HSE06 run on WO3 [Aem2] finished: cell volume per atom = 14.4 Å3/atom [expt.: WO3 (P21/c): volume = 13.24 Å³/atom (diffraction)]
r2SCAN run on Ra4Pb3Sn [Pmm2, orthorhombic] finished: cell volume per atom = 44.7 Å3/atom
r2SCAN+U run on FePt2TaO8 [Immm, orthorhombic] finished: cell volume per atom = 11.1 Å3/atom
r2SCAN run on Pt6Sn2B [Fm-3m, cubic] finished: cell volume per atom = 15.8 Å3/atom
r2SCAN+rVV10 run on LiCu2Bi8Sb [P3m1, trigonal] finished: cell volume per atom = 29.8 Å3/atom
r2SCAN run on Cs2LiAsO3 [P2_1/m, monoclinic] finished: cell volume per atom = 22.1 Å3/atom
r2SCAN run on Ba4Zn3Ga5 [P-6m2] finished: cell volume per atom = 28.7 Å3/atom
PBEsol run on Tc4Os4CN [P-6m2, hexagonal] finished: cell volume per atom = 12.2 Å3/atom
r2SCAN run on Fe7Ga4Al20 [Pm-3] finished: cell volume per atom = 13.9 Å3/atom
HSE06+D3 run on LiScP2S6 [P-31c, trigonal] finished: cell volume per atom = 19.6 Å3/atom
r2SCAN run on Tl2Zn3Se4 [Pmc2_1, orthorhombic] finished: cell volume per atom = 25.2 Å3/atom
r2SCAN run on SrCu4Zn2 [Pnma, orthorhombic] finished: cell volume per atom = 15.7 Å3/atom